First-principles data

orthorhombic In$_2$BrI (Amm2, no. 38) / PBEsol (remark: without LO-TO splitting) / highest-frequency Γ mode without LO–TO splitting 97 cm-1
trigonal GaIn$_2$AsSb$_2$(11-20) surface (P3m1, no. 156), 4.4 Å thick film / PBE / CBM depth below vacuum 3.71 eV
cubic LaB$_6$ (Pm-3m, no. 221), $\mathrm{La_{i}}^{0}$, supercell size: 28 atoms, chemical potential limit: La-rich / RPBE (remark: doubtful: it includes the strain energy of another functional's geometry) / defect formation energy 11.41 eV
Na3OBr (Pm-3m) / PBEsol / a-axis lattice constant 4.549 Å / crystallographic density D$_x$ 2.908 g/cc / average distance from each atom to its closest neighbor 2.463 Å / mean separation ⟨d⟩ between bromine and its 12 closest neighbors 3.217 Å [experiment: a = 4.566 Å (295 K, powder X-ray diffraction)]
rhombohedral Be$_2$PI (R3m, no. 160), two-dimensional (2D) nanosheet, 1L / LDA (remark: doubtful) / VBM depth below vacuum 5.37 eV
zinc-blende CdSe(110) surface (F-43m, no. 216), 4.3 Å thick film / LDA (remark: doubtful: it includes the strain energy of another functional's geometry) / γ$_{surf}$ 0.38 J m⁻²
trigonal NaSbTe$_2$(11-20) surface (P3m1, no. 156), 15.6 Å thick film / PBEsol (remark: doubtful: the cells may differ in a second way, such as a distortion that only some of them made, so their differences needn't come from the stated change) / VBM depth below vacuum 5.13 eV
hexagonal Ag$_4$PtIr$_3$ (P-6m2, no. 187) / PET-OMat-S (machine-learned potential) / volume per atom 16.0 Å³/atom
K2Se3 (Cc), neutral Se interstitial, 30-atom cell, K-rich / MACE-MPA-0+D3(BJ) (machine-learned potential) / defect formation energy 2.07 eV
orthorhombic MoZrSi (Fmmm, no. 69) / PBE (remark: without LO-TO splitting) / highest-frequency Γ mode without LO–TO splitting 424 cm-1
trigonal Ga$_4$N$_3$P (P3m1, no. 156), $\mathrm{Sn_{P}}$, site fraction 1/4 / PBE / density of states within about 0.4 eV of the Fermi energy 0.128 states/eV per atom
Hf3WAl2C2 (P3m1), neutral Hf vacancy (site 2 of 3), 32-atom cell, from the pure elements / PBEsol / defect formation energy 5.95 eV
rhombohedral CdPbSeTe(11-20) surface (R3m, no. 160), 6.4 Å thick film / LDA / VBM depth below vacuum 5.13 eV
TiNb2CN2 (P-3m1), (10-10) surface, 10.7 Å film / LDA (remark: doubtful: it includes the strain energy of another functional's geometry) / γ$_{surf}$ 2.88 J m⁻²
tetragonal WS$_2$O (P4/mmm, no. 123) / LDA / volume per atom 20.1 Å³/atom
trigonal ZrSSe (P3m1, no. 156), two-dimensional (2D) nanosheet, 3-layer / r2SCAN / electron band mass 0.49 m_0
monoclinic ZrO$_2$(001) surface (P2$_1$/c, no. 14), 5.3 Å thick film / HSE06@PBE / calculated VBM–CBM gap 5.82 eV [experiment: bulk ZrO2 (P21/c): band gap 5.5 eV]
orthorhombic Pd$_2$GeSi(100) surface (Pmn2$_1$, no. 31), 3.5 Å thick film / r2SCAN / density of states within about 0.2 eV of the Fermi energy 0.411 states/eV per atom
hexagonal WN (P6$_3$mc, no. 186), $\mathrm{O_{N}}$, site fraction 1/18 / PBEsol / energy of substitution -1.73 eV
HfSSe, two-dimensional (2D) nanosheet / r2SCAN / VBM depth below vacuum 6.15 eV
orthorhombic GeSiO$_4$(010) surface (P2$_1$2$_1$2, no. 18), 7.0 Å thick film / MS2 / VBM depth below vacuum 7.44 eV
hexagonal Pb$_3$Ga (P6$_3$/mmc, no. 194), $\mathrm{Pb_{Ga}}^{0}$, supercell size: 24 atoms, chemical potential limit: Ga-rich / PBE / defect formation energy -0.25 eV
monoclinic ScYN$_2$(010) surface (C2/m, no. 12), 5.0 Å thick film / PBEsol / average distance from each atom to its closest neighbor 2.152 Å / z$_{max}$ − z$_{min}$ of the slab's atomic positions 3.268 Å / separation of the closest pair of atoms 2.025 Å
2H-WSSe, two-dimensional (2D) nanosheet, 3-layer / PBE+D3(BJ) (remark: doubtful) / CBM depth below vacuum 3.30 eV
zinc-blende HgTe / SevenNet-l3i5 (machine-learned potential) / bulk elastic modulus 33 GPa [experiment: bulk modulus 44 GPa (cubic ZnS type, mean cation polyhedral modulus, equals crystal's by symmetry)]
tetragonal Al$_3$PAs$_2$(100) surface (I-4m2, no. 119), 8.0 Å thick film / HSE06@PBE / calculated lowest direct band-gap energy E$_{dir}$ 2.408 eV
Hf3S4Se2 (Cm), sheet, 1 layer / PBEsol / CBM depth below vacuum 5.14 eV
beta-Si$_3$N$_4$(0001) surface, 4.4 Å thick film / PBE / CBM depth below vacuum 4.59 eV [experiment: Si3N4 (amorphous): electron affinity 2.1 eV]
tetragonal AlCuCoTi(110) surface (P4mm, no. 99), 5.9 Å thick film / PBE / WF 4.22 eV
perovskite NiKF$_3$ (Pm-3m, no. 221) / r2SCAN / maximum spin magnetic moment on a single atom 1.800 Bohr magnetons [experiment: ordered moment 2.2 μB (perovskite, for Ni)]
trigonal Al$_6$In$_2$CdSr$_3$Sb$_3$ (P31m, no. 157) / PBEsol / E$_f$ -0.19 eV/atom
rhombohedral Al$_5$PAs$_4$ (R3m, no. 160) / HSE03 / calculated VBM–CBM gap 1.93 eV